Simulation summary

W5GeSi9 (Fmm2), -3% biaxial strain in the (001) plane by MACE-MPA-0 (machine-learned potential) → volume 13.0 Å³ per atom
Ni (Im-3m) by DFT-LDA → density of states within about 0.2 eV of the Fermi level 1.912 states/eV per atom, mean Fermi velocity 2.825 10⁵ m/s, largest spin moment on one atom 0.001 μB; vs measured: Ni (Fm-3m): ordered moment = 0.6 μB (for Ni, reduced to saturation at 0 K)
Cd4SSe2Te (Pm, monoclinic), +2.25% (010) biaxial strain by PBE+D3 → calculated smallest direct gap 0.219 eV
MoSeS (P-3m1), +0.8% biaxial strain in the (0001) plane by HSE06@PBE → calculated smallest direct gap 1.075 eV
GeHfO4 (P2_1/m, monoclinic) by GGA-PBE (remark: doubtful) → hole mass (harmonic mean over directions) 3.852 m_e
CMoN3TaV2 (P3m1, trigonal) by GGA-PBE → density 9.219 g/cm³, mean distance to the nearest neighbour 2.119 Å, lattice constant a 2.849 Å, lattice constant c 11.09 Å, mean distance from the V site to its 6 nearest neighbours 2.096 Å
GeO4Si (F-43m, cubic), using the SnSiO4 cell parameters by DFT-LDA → calculated band gap 1.80 eV
Sc4MnSi3 (I4/mcm) by GGA-PBE → magnetic moment 0.23 μB per atom
OPb3Si (Pm-3m, cubic), using the Ba3SiO cell parameters by r2SCAN meta-GGA (remark: doubtful) → density of states within about 0.2 eV of the Fermi level 0.306 states/eV per atom
Bi3GeInTe7 (P3m1, trigonal) by DFT-LDA (remark: doubtful: it includes the strain energy of another functional's geometry) → formation energy -0.17 eV per atom
CaF2-type cobalt disilicide, -0.8% (001) biaxial strain by GFN1-xTB (tight binding) (remark: without LO-TO splitting) → highest zone-center phonon 344 cm⁻¹
Ni6Si6Zr (P6/mmm, hexagonal), under uniaxial strain of -0.75% in the [0001] direction by GGA-PBEsol → density of states within about 0.4 eV of the Fermi level 0.554 states/eV per atom, energy relative to the unstrained cell 0.815 meV/atom, uniaxial stress, positive in tension -3.143 GPa
AlN6Sc5 (C2/m, monoclinic), under uniaxial strain of +1% in the [100] direction by GGA-PBE → calculated band gap 0.19 eV
silica (P6_522, hexagonal), under uniaxial strain of +1.5% in the [0001] direction by PET-MAD-S 1.6 (machine-learned potential) → volume 18.1 Å³ per atom; vs measured: unstrained SiO2 (P3121): volume = 12.58 Å³/atom (diffraction)
MgCu2-type Al2Sc, at p = 2.5 GPa by r2SCAN meta-GGA → volume 17.5 Å³ per atom
WMoSe4, sheet, +1.6% uniaxial strain along a shortest lattice vector by HSE06@PBE → electron affinity 3.32 eV